PET-OMAD-S (machine-learned potential) gives monoclinic tantalum diarsenide (TaAs2) (C2/m) a mean atomic volume of 17.7 Å³/atom.
r2SCAN predicts that cubic NaKSe (F-43m) has a mean atomic volume of 32.3 Å³/atom. Experimentally, NaKSe (Pnma) has a volume of 28.00 Å³/atom (diffraction).